DFT results

We ran PBEsol on Co6NiTa2V2 [No. 156] (-1.5% biaxial strain in the (0001) plane) and found that its volume is 11.9 Å^3/atom.

When Pb2ZnS3 [No. 71] is calculated with LDA, the volume is 21.5 Å^3/atom.

When ilmenite-type CdSnO3 (-1% uniaxial strain along [11-20]) is calculated with PBEsol, the volume is 12.9 Å^3/atom.

We ran PBEsol on CoGa2SSe3 [No. 1] (remark: not the ground state) and found that its volume is 22.3 Å^3/atom.

We ran PBEsol on WNb2O6 [C222] and found that its volume is 21.7 Å^3/atom.

We ran r²SCAN on Hf2Nb2C3 [No. 12] and found that its volume is 13.4 Å^3/atom.

When Sn2Si6C7Ge [No. 160] is calculated with r²SCAN, the volume is 12.8 Å^3/atom.

When YAl6BN8 [No. 156] is calculated with PET-OMat-S (machine-learned potential), the volume is 10.9 Å^3/atom.

We ran PBEsol on Ba3Zn2Sn4 [No. 12] (+1% biaxial strain in the (001) plane) and found that its volume is 32.0 Å^3/atom.

We ran PET-OMat-S+D3(BJ) (machine-learned potential) on C6H4ClNO2 [No. 1] (at 6 GPa) and found that its volume is 8.7 Å^3/atom. In experiments on C6H4ClNO2 (P1) at ambient pressure, the volume is 11.08 Å³/atom (90 K, diffraction).

We ran SCAN+rVV10 on Ag3Sn [No. 194] and found that its volume is 18.4 Å^3/atom. In experiments on Ag3Sn (Pmmn), the volume is 18.49 Å³/atom (diffraction).

We ran WC on HfAu2 [No. 139] (at 9 GPa) and found that its volume is 17.4 Å^3/atom.

When Pd4Co5 [I4/mmm] is calculated with SOGGA, the volume is 12.3 Å^3/atom.

We ran PBEsol on CrV2WN4 [P-6m2] (+3% uniaxial strain along [0001]) and found that its volume is 8.9 Å^3/atom.

We ran PBEsol on ScPd2Ni [No. 123] (spins alternating (110) planes) and found that its volume is 14.3 Å^3/atom.

When SrI2 [No. 194] is calculated with WC, the volume is 36.4 Å^3/atom. Measurements on SrI2 (Pbca) find a volume of 41.18 Å³/atom (diffraction).

We ran PBEsol on ZrMoSi [No. 62] (+1% biaxial strain in the (100) plane) and found that its volume is 16.7 Å^3/atom.

When BaSrCdLaTe4 [No. 74] (Imma order with 100% unlike pairs) is calculated with PBEsol, the volume is 34.2 Å^3/atom.

We ran PBEsol on PbCuO2 [No. 65] and found that its volume is 13.7 Å^3/atom.

We ran PET-MAD-S 1.6+D3(BJ) (machine-learned potential) on NaTaI6 [No. 12] (-1% biaxial strain in the (010) plane) and found that its volume is 37.1 Å^3/atom.

When Hf2O [No. 164] is calculated with LAK, the volume is 15.7 Å^3/atom.

When AgAlGeO4 [C2] is calculated with HSE06, the volume is 14.5 Å^3/atom.

When Sn2C3 [No. 74] is calculated with r2SCAN+D3(BJ), the volume is 19.3 Å^3/atom.

We ran r²SCAN on Pt3Ag2Cu2 [No. 107] and found that its volume is 14.7 Å^3/atom.

We ran PBEsol on PbTaNbO6 [No. 1] (remark: doubtful: it relaxed to a cell whose proportions differ from the given one's by over 8%) and found that its volume is 14.7 Å^3/atom.

We ran PET-OMAD-S (machine-learned potential) on GaAsAl4N2P4 [No. 8] and found that its volume is 17.1 Å^3/atom.

We ran MACE-MPA-0+D3(BJ) (machine-learned potential) on tetradymite-type Bi2Te2Se (-1.5% uniaxial strain along [1-100]) and found that its volume is 31.9 Å^3/atom.

When Li2CaY3S6 [C2/m] is calculated with r²SCAN, the volume is 21.0 Å^3/atom.

We ran r2SCAN+D3(BJ) on NiAs-type AlAs (+2% biaxial strain in the (0001) plane) and found that its volume is 18.3 Å^3/atom. In the lab, unstrained AlAs (F-43m) shows a volume of 22.67 Å³/atom (diffraction).

We ran AM05 on W3GaC2 [No. 194] (at 12 GPa) and found that its volume is 11.7 Å^3/atom.

When PbCd3Te4 [No. 160] is calculated with r²SCAN, the volume is 38.0 Å^3/atom.

We ran r²SCAN on ScPdGa [No. 62] and found that its volume is 17.3 Å^3/atom.